Computed values

Crystal & Space group & System & Theory & Remark & Result & measured \\
\hline
SiBiTe3 & P-31m & sheet, 2 layers & HSEsol & - & computed smallest direct gap 1.765 eV & bulk SiBiTe3 (R-3): band gap 0.25 eV (infrared absorption edge) \\
K2NaNbSe4 & I-42m & (100) surface, 12.0 Å film & DFT (r2SCAN) & - & ionization potential (IP) 5.86 eV & - \\
SrLa2O4 & Fd-3m & Hf substituting for La, 1 in 8 & HSE12 & - & computed largest spacing between adjacent energy levels near the Fermi level 4.115 eV; computed energy gap between occupied and unoccupied states 0.513 eV; total spin moment ms of the cell 1 μ_B; largest atomic spin magnetic moment 0.034 μ_B & - \\
Ti2CoNi3Al10 intermetallic & Amm2 & - & rMS-RPBEl & - & density of states N(E) averaged over approximately EF ± 0.4 eV 0.356 states/eV per atom & - \\
Sc2Ni2Si (scandium nickel silicide) & Immm & (1 0 0) surface plane, film 7.8 angstroms in thickness & DFT-PBEsol & - & surface energy per unit area 1.91 J m-2 & - \\
MgHg6Te7 (magnesium mercury telluride) & Cm & neutral Te interstitial, 42-atom host supercell, chemical potentials taken from the elemental phases & hybrid DFT (HSE06) & doubtful: it includes the strain energy of another functional's geometry & E_f 1.28 eV & - \\
Mg7In2 intermetallic & P-31m & - & MACE-MPA-0 (machine-learned potential) & - & E_f -0.03 eV/atom & - \\
TbSeO3Cl & Pnma & - & hybrid DFT (HSE06) & - & magnetic moment per atom 1.00 μB per atom & - \\
LaRuZn intermetallic & P-62m & (10-10) surface plane, film 18.0 angstroms in thickness & r2SCAN+rVV10+SOC & - & workfunction 2.92 eV & - \\
L10 CoPt & - & - & MEAM (force field) & - & ΔH_mix from the Fm-3m end members Co and Pt -168.8 meV atom⁻¹ & - \\
AgCuHgSiS4 & I-4 & Se incorporated on the S sublattice, 1 of 16 replaced & hybrid DFT (HSE06) & doubtful: it includes the strain energy of another functional's geometry & substitution energy 0.22 eV & - \\
SnGeSSe3 & P3m1 & Sb incorporated on the Sn sublattice (next to 3 S and 3 Se), with 16.7% antimony & vdW-DF2 & - & computed energy gap between occupied and unoccupied states 0.000 eV & - \\
SrCa4O5 (strontium calcium oxide) & C2/m & - & hybrid DFT (HSE06) & - & computed smallest direct gap 5.479 eV & - \\
VNbO4 (vanadium niobium oxide) & P2/c & F incorporated on the O sublattice (next to 2 Nb and 1 V), 1 of 16 replaced & PBEsol0 & - & computed largest spacing between adjacent energy levels near the Fermi level 1.873 eV; computed energy gap between occupied and unoccupied states 1.873 eV; total spin moment ms of the cell 9 μ_B; largest atomic spin magnetic moment 2.135 μ_B & - \\
ZrPd4Al3 intermetallic & R-3m & (10-10) surface plane, film 5.0 angstroms in thickness & PET-OMat-S (machine-learned potential) & - & surface energy per unit area 1.31 J m-2 & - \\
Mg2La3Au3Sn intermetallic & Amm2 & (0 1 0) surface plane, film 19.6 angstroms in thickness & vdW-DF-cx & doubtful: it includes the strain energy of another functional's geometry & surface energy per unit area 1.46 J m-2 & - \\
ZrTe (zirconium telluride) & P-6m2 & Ca incorporated on the Zr sublattice, 1 of 18 replaced & BLYP & - & density of states N(E) averaged over approximately EF ± 0.4 eV 0.505 states/eV per atom & - \\
V5Ge & Cmmm & (100) surface, 4.1 Å film & DFT (r2SCAN) & - & density of states N(E) averaged over approximately EF ± 0.2 eV 1.148 states/eV per atom & - \\
LiO & Pnma & (001) surface, 6.2 Å film & hybrid DFT (HSE06) & - & conduction band minimum below the vacuum level 0.96 eV & - \\
Fe2Pd3Pt3 intermetallic & Fmmm & - & hybrid DFT (HSE06) & not the ground state & density of states N(E) averaged over approximately EF ± 0.4 eV 0.388 states/eV per atom; spin polarisation of the electronic states near the Fermi level -31.96 %; largest atomic spin magnetic moment 3.806 μ_B & - \\
CaAg2Sn intermetallic & Pmmn & (1 0 0) surface plane, film 12.2 angstroms in thickness & hybrid DFT (HSE06) & - & computed band gap 0.00 eV & - \\
La3Se4 & I-43d & I substituting for Se, 1 in 16 & DFT-PBEsol & - & density of states N(E) averaged over approximately EF ± 0.4 eV 0.695 states/eV per atom & - \\
Co3PtNi2 & P3m1 & (11-20) surface, 7.7 Å film & hybrid DFT (HSE06) & doubtful: it includes the strain energy of another functional's geometry & surface energy per unit area 1.65 J m-2 & - \\
ZnIn2S4 (zinc indium sulfide) & R3m & free-standing 2D crystal, 1 layer thick & HSE06+D3(BJ) & - & computed smallest direct gap 0.177 eV & ZnIn2S4 (P63mc): band gap 2.98 eV (nanostructure, 4 layers, micro-absorption edge) \\